Calculations on IrRu (Pmmn) with BEEF-vdW yield a near-Fermi-level density of states (DOS, window half-width ≈ 0.2 eV) of 0.978 states/eV per atom.
With r2SCANh+SOC, we obtain for Cd4SnTe5 (No. 160) a computed band gap Eg of 1.33 eV.
With HISS, we obtain for Rb2CaThO4 (P2/m) a computed direct gap Eg,dir of 5.359 eV.
With r2SCAN meta-GGA, we obtain for B3InN4 (No. 8) (+0.5% isotropic strain within the (001) plane) a d_max from N to its first coordination shell of 1.610 angstrom and an εzz (z normal to the (001) plane) of -0.385 %.
With rev-vdW-DF2, we obtain for PtTe2 (P-3m1) (-0.8% biaxial strain in the (0001) plane) a near-Fermi-level density of states (DOS, window half-width ≈ 0.2 eV) of 0.428 states/eV per atom, an average Fermi velocity of 5.203 10⁵ m/s, a strain-induced change in total energy of 1.505 meV per atom and an average in-plane stress (σxx + σyy)/2 (tensile > 0) of -1.154 GPa.
Calculations on InS (Pnnm) (-0.8% biaxial strain in the (001) plane) with HSE06 hybrid DFT (remark: doubtful: the result may owe much to the strain of another method's geometry) yield a computed direct gap Eg,dir of 2.542 eV. Experimentally, unstrained InS (Pnnm) has a smallest direct gap of 2.45 eV (single crystal, 290 K, electroreflectance).
Calculations on AuTa (No. 123) with DFT (PBEsol) yield a cell volume per atom of 17.0 Å³/atom.
With r2SCAN meta-GGA, we obtain for ordered CdSiP1.5As0.5 (No. 5) (remark: without LO-TO splitting) an ω_max(Γ) of 475 cm⁻¹.